1. Sc$_{6}$FeTe$_{2}$ [P$\bar{6}$2m]: r²SCAN calculated E$_{g}$ 0.00 eV [experimental value: band gap 0 eV (a metal, no gap)]
2. Ga$_{7}$Se$_{10}$ [R32], substitutional nitrogen impurity at the selenium site, 18f site at (0.06, 0.86, 0.13): HSE06 (remark: further charges may be stable) (−1/+1) thermodynamic transition level above the valence band edge 0.71 eV, (−1/+1) thermodynamic transition level below the conduction band edge 1.85 eV
3. Sr2ScGaS5 [Cmc21], S vacancy, site 4a at 0 0.29 0.02: r²SCAN with HSE06 band edges (remark: further charges may be stable) (+1/+2) thermodynamic transition level above the valence band edge 2.06 eV, (+1/+2) thermodynamic transition level below the conduction band edge 0.87 eV, (0/+1) thermodynamic transition level above the valence band edge 2.75 eV, (0/+1) thermodynamic transition level below the conduction band edge 0.18 eV
4. AgCu$_{2}$PS$_{4}$ [I$\bar{4}$2m], substitutional arsenic impurity at the sulfur site: r²SCAN with HSE06 band edges emission linewidth at 300 K for hole capture by the -1 charge state 0.21 eV
5. ordered LiTa$_{0.5}$Nb$_{0.5}$O$_{3}$ [R3], substitutional nitrogen impurity at the oxygen site, on the 9b lattice site at 0.05, 0.7, 0.28: r²SCAN with HSE06 band edges N$_{unpaired}$ (q = +3) 0.00, N$_{unpaired}$ (q = +2) 1, N$_{unpaired}$ (q = +1) 0.00, N$_{unpaired}$ (q = -1) 0.00
6. anatase (TiO$_{2}$), pair made of a substitutional aluminum impurity at the titanium site and a substitutional nitrogen impurity at the oxygen site: HSE06 metastable (+4/+5) thermodynamic transition level above the valence band edge 1.12 eV, metastable (+4/+5) thermodynamic transition level below the conduction band edge 2.53 eV, metastable (+3/+4) thermodynamic transition level above the valence band edge 2.44 eV, metastable (+3/+4) thermodynamic transition level below the conduction band edge 1.21 eV, metastable (+2/+3) thermodynamic transition level above the valence band edge 2.42 eV, metastable (+2/+3) thermodynamic transition level below the conduction band edge 1.23 eV
7. CaIr2P2 [P3221], (10-11) surface, ending in Ir over P and, on the other side, ending in P over Ir: r²SCAN surface energy averaged over both terminations 1.41 J/m^2, isotropic part of the mean tensile surface stress 0.8 N/m
8. CuBSeS [Cc], antisite selenium on the boron sublattice: r²SCAN with HSE06 band edges N$_{unpaired}$ (q = +1) 0.00, N$_{unpaired}$ (q = 0) 1, N$_{unpaired}$ (q = -1) 0.00, N$_{unpaired}$ (q = -2) 1